DFT results

IrCo2AgAl4 in R-3m, rhombohedral
functional: GGA-PBEsol
formation energy: -0.50 eV per atom

Mn3Co5 in Pmm2, orthorhombic, +3% biaxial strain in the (001) plane
functional: GGA-PBEsol
longest distance from Co to its first shell of neighbours: 2.492 Å
strain normal to the (001) plane: -1.744 %

Fe6SnGe in P4/mmm
functional: GAM
volume: 13.4 Å³ per atom

C6H14N4O4S2 in P-1, triclinic, at 2 GPa
functional: GW (G0W0@HSE06)
computed smallest direct gap: 5.762 eV

HfZr3Co4Pt4In4 in P-43m, cubic, spins parallel
functional: WC
density of states within about 0.4 eV of the Fermi level: 0.682 states/eV per atom
spin polarisation near the Fermi level: -19.28 %
largest spin moment on one atom: 1.179 μB

VAu3 in Pm-3m, cubic, spins up-up-down-down
functional: r²SCAN
magnetic moment: 0.00 μB per atom

TaTiVMo5 in I4mm, tetragonal
functional: HSE
formation energy: -0.10 eV per atom

Ti6MoFe in I4/mmm, tetragonal, +2.25% uniaxial strain along [001]
functional: EAM (force field)
energy relative to the unstrained cell: 0.634 meV/atom
uniaxial stress, positive in tension: 0.488 GPa

Li7TaO6 in R3, rhombohedral, -0.5% biaxial strain in the (10-10) plane
functional: GLLB-SC
hole mass (harmonic mean over directions): 1.314 m_e

Cu2CoSn in F-43m, cubic
functional: r²SCAN
density of states within about 0.2 eV of the Fermi level: 0.664 states/eV per atom
mean Fermi velocity: 4.860 10⁵ m/s

TlYbO2 in R-3m, rhombohedral
functional: HSE
remark: doubtful: two programs disagree under PBEsol; 4f levels left out
computed band gap: 2.00 eV

In6N2P3As in P3m1, trigonal
functional: MACE-MPA-0 (machine-learned potential)
bulk modulus: 69 GPa

Ir3Cd7 in Im-3m, cubic
functional: OFR2
computed band gap: 0.00 eV

Mn2CoFe3 in Cmmm
functional: SevenNet-l3i5 (machine-learned potential)
shear modulus (Hill average): 117.1 GPa
Young's modulus (Hill average): 310.9 GPa
Poisson's ratio (Hill average): 0.327
longitudinal speed of sound in a polycrystal: 7.245 km/s
transverse speed of sound in a polycrystal: 3.670 km/s
elastic Debye temperature: 555.7 K

orthorhombic zinc germanium dinitride in Pna2_1, orthorhombic, +1% uniaxial strain along [001]
functional: mBJ
computed smallest direct gap: 2.887 eV
experimental value: unstrained ZnGeN2 (Pna21): band gap 3.2 eV (powder, diffuse reflectance at room temperature)

SnSi2 in Pmna, +3% uniaxial strain along [010], other dimensions held
functional: HSE
density of states within about 0.4 eV of the Fermi level: 0.093 states/eV per atom